DFT results

Sr14Nb6O29 (P1) by r²SCAN+U, scaled to measurement → energy of Mn²⁺'s emission from r2SCAN+U 1.85 eV
Al10Ge2O19 (Cmc21) by r2SCAN → energy of formation -2.96 eV/atom
(110) Pt31RhS32 surface (Immm) by r2SCAN (remark: may be polar) → surface energy 1.16 J/m2
LiZr4N5 (I4/m) by r²SCAN, at 300 K with vibrations → volume at 300 K with vibrations by r2SCAN 11.80 Å³ per atom
Sr3Sc4O9 (R3) by r2SCAN → energy of formation -3.53 eV/atom
(100) Sr3In2P4 surface (Pnnm) by r2SCAN → ionization energy 3.21 eV
ScNi3Ga2 (C2/m) by r2SCAN → bulk modulus 148 GPa
Sr3Bi2Te2S4 (R-3m) by vdW-DF-cx → density 5.57 g/cm³, energy above competing phases 13 meV/atom
(0001) Hg3VO2F6 surface (R-3m) by HSE06, as a correction to r²SCAN+rVV10 → ionisation energy by HSE06 7.87 eV, electron affinity by HSE06 at the most stable face 5.35 eV
Mg8ZnN6 (P-1) by r2SCAN → net moment 0.00 μB/atom
Mg16Cr7NbN24 (Pm) by r2SCAN (remark: the magnetic order is undecided) → largest atomic moment 0.92 μB, magnetisation 0.14 T
Cs3Cu2Br6 (I4/mmm) by r2SCAN → net moment 0.00 μB/atom
Mg7BeGa16Te16Se16 (C2) by HSEsol → energy of formation -0.72 eV/atom
HgCdAsBr (Pmma) by HSE06 → theoretical least direct gap 2.03 eV
jeppeite (K2Ti6O13) by r2SCAN → volume 12.7 Å³/atom; vs lab value: volume 12.73 Å³/atom (diffraction)
NbVC2 (R-3m) by r2SCAN → volume 10.1 Å³/atom